Simulation summary

We ran DFT (PBEsol) on BiLiSe3 (space group R-3c, no. 167) and found that its enthalpy of formation is -0.2 eV atom⁻¹.

We ran DFT (PBEsol) on M'-type TaYO4 (+0.5% (100) biaxial strain) and found that its me* is 1.71 m_0.

When Ge6SSe3Te2 (space group C2/m, no. 12) (at a pressure of 4.5 GPa) is calculated with r2SCAN meta-GGA, the average volume per atom is 22 Å^3/atom.

When simple cubic Ge is calculated with PW91, the near-Fermi-level density of states (DOS, window half-width ≈ 0.4 eV) is 0.490 states/eV per atom and the max. Γ phonon freq. (computed cell) is 135.6 cm⁻¹.

We ran optB88-vdW on Sn2Se3Te (space group P3m1, no. 156) (remark: doubtful: it includes the strain energy of another functional's geometry) and found that its enthalpy of formation is -0.1 eV atom⁻¹.

We ran DFT (PBE) on Nb5TaTiN7 (space group I4mm, no. 107) (at a pressure of 8 GPa) and found that its lattice parameter a is 3.068 Å, its c-axis length is 30.88 Å, its D_calc is 9.045 g/cm3, its nearest-neighbor distance averaged over all atoms is 2.151 Å, its smallest first-neighbour distance of titanium is 2.047 Å and its maximum distance from Ti to its first-shell neighbors is 2.169 Å.

When Al3Co2Mn3 (space group P-6m2, no. 187) (at the lattice parameters of Mn3Ir2Al3) is calculated with DFT (PBE), the nearest-neighbor distance averaged over all atoms is 2.505 Å and the mean distance d_avg of the 11 nearest atoms from the Co site is 2.660 Å.

We ran TPSS on AlSb (space group Pa-3) and found that its enthalpy of formation is 0.0 eV atom⁻¹. Experiment gives AlSb (zincblende, F-43m) a formation enthalpy of -50.2 kJ/mol (300 K).

When A15 V3Sb (space group Pm-3n, no. 223) is calculated with DFT (PBE), the average volume per atom is 15 Å^3/atom. Experiment gives it a volume of 15.07 Å³/atom (diffraction).

When Al6PAs5 (space group P3m1) is calculated with HSE06 hybrid DFT, the computed direct gap Eg,dir is 2.835 eV.

When Cs6PAs (space group P-6m2, no. 187) is calculated with PET-OMat-S (machine-learned potential), the compression modulus is 9 GPa.

We ran DFT (PBE) on AlTi2La3O9 (space group P-3m1, no. 164) (strained +3% in shear between [0001] and [11-20]) and found that its near-Fermi-level density of states (DOS, window half-width ≈ 0.4 eV) is 0.384 states/eV per atom, its spin polarization P close to the Fermi level is 11.86 %, its largest on-site spin moment is 0.304 μ_B, its E_strained − E_unstrained is 2.566 meV atom⁻¹ and its shear component of the stress tensor is 2.300 GPa.

When Zr2HfSiO8 (space group C2/m, no. 12) is calculated with DFT (PBEsol), the average volume per atom is 11 Å^3/atom.

We ran DFT (PBEsol) on a sheet of LuNbS6 (-1.5% uniaxial strain in its plane, at right angles to a shortest lattice vector) and found that its E_strained − E_unstrained is 1.756 meV atom⁻¹ and its 2D uniaxial stress σ (positive in tension) is -1.595 N/m.

When tetradymite-type Sb2SeTe2 (space group R-3m, no. 166) (+0.8% (0001) biaxial strain) is calculated with DFT-LDA, the computed band gap Eg is 0.0 eV. In experiments on unstrained Sb2SeTe2 (R-3m), the band gap is 0.34 eV (296 K, optical transmission).

When Mo5W2N7 (space group P-6m2, no. 187) (-0.75% (0001) biaxial strain) is calculated with DFT (PBE), the near-Fermi-level density of states (DOS, window half-width ≈ 0.4 eV) is 0.556 states/eV per atom, the E_strained − E_unstrained is 2.397 meV atom⁻¹ and the average in-plane normal stress (+ tensile, − compressive) is -4.851 GPa.